Simulation summary

Sc2MgGeO5 in P3m1
functional: r²SCAN+rVV10
hole eff. mass (directional harmonic avg.): 3.571 m_0
median photon energy of the optical transitions: 6.938 eV

BaAu3Si in P4/nmm
functional: DFT-PBEsol
K_0: 85 GPa

Cu2CdGeS2Te2 in Fmm2, +1.5% [001] uniaxial strain, lateral dimensions fixed
functional: DFT (LDA)
calculated VBM–CBM gap: 0.00 eV

CoSnF6 in R-3
functional: DFT-PBEsol
K_0: 24 GPa

rhombohedral Sb2Te3 in R-3m, applied [11-20]–[1-100] shear of +1.2%
functional: r²SCAN+D3(BJ)
strain energy E_s: 0.425 meV/atom
τ: 0.347 GPa

C18H10Cl2O2S2 in P-1, -2.4% uniaxial strain along [100]
functional: rVV10
remark: without LO-TO splitting
highest phonon wavenumber at q = 0 (without LO–TO splitting): 3132 cm^-1

InAlPAs in P3m1
functional: GW (G0W0@PBE)
calculated minimum vertical band gap: 1.895 eV

Hf2PdAs4 in P-4m2, applied [110]–[001] shear of +0.75%
functional: DFT-r2SCAN
average nearest-neighbor distance: 2.612 Å
shortest center-to-vertex distance in the Pd coordination polyhedron: 2.465 Å
longest Pd bond length in the first coordination shell: 2.469 Å

RuO4 in C2/c
functional: HSE06+D3
unit-cell parameter a: 9.401 Å
lattice constant b: 4.516 Å
unit-cell edge length c: 8.626 Å
crystal density: 3.347 g/cm^3
average nearest-neighbor distance: 1.670 Å
∠(a, c) of the conventional cell: 116.6 deg
measured: density 3.29 g/cm³ (monoclinic, relative density)

PbHgSe2 in R-3m
functional: DFT-HSE06
remark: doubtful
calculated VBM–CBM gap: 0.22 eV

C3H9ClSi in P21/m
functional: rVV10
calculated VBM–CBM gap: 5.61 eV

NbPt2 in Fd-3m
functional: HSE12
mean atomic volume: 16.2 Å^3/atom
measured: NbPt2 (Immm): volume 15.60 Å³/atom (diffraction)